First-principles data

rev-vdW-DF2 run on TaS2H (R3m), neutral interstitial H (H(i)), 28-atom supercell, elemental reference states finished: formation energy = 1.9 eV
PBEsol run on CsLiHgTe2 (I-4m2), substitutional Au on the Hg site (Au(Hg)), 1/5 substitution finished: substitution energy = 0.8 eV
r²SCAN run on CaSn2S4 (Ama2), neutral antisite Sn on the S sublattice (Sn(S)) (4-fold site), 28-atom supercell, elemental reference states finished: formation energy = 2.5 eV
r²SCAN run on PtAu4Ag (Cmc2_1), neutral antisite Ag on the Au sublattice (Ag(Au)) (next to 3 Ag, 7 Au and 2 Pt), 36-site supercell finished: mean outward shift of the defect site's first shell of neighbours = -0.005 Å, largest shift of a host atom = 0.012 Å
PBEsol run on Mg4Sc5Ni (P4/mmm), (110) surface, 9.0 Å film finished: surface energy = 1.2 J/m²
PBEsol run on ferruccite (NaBF4) finished: volume = 12 Å³ per atom; vs measured: volume = 12.11 Å³/atom (diffraction)
r²SCAN+rVV10 run on YSc4AlN6 (Pm), substitutional Pb on the Sc site (Pb(Sc)) (site 4 of 4), 1/16 substitution (remark: doubtful: it includes the strain energy of another functional's geometry) finished: substitution energy = 7.3 eV
PBEsol run on Ca5Ag4Zn, (101)-cut slab, ~7 Å thick ({510} of the parent cubic lattice), outermost Ag replaced by Au finished: density of states within about 0.2 eV of the Fermi level = 0.621 states/eV per atom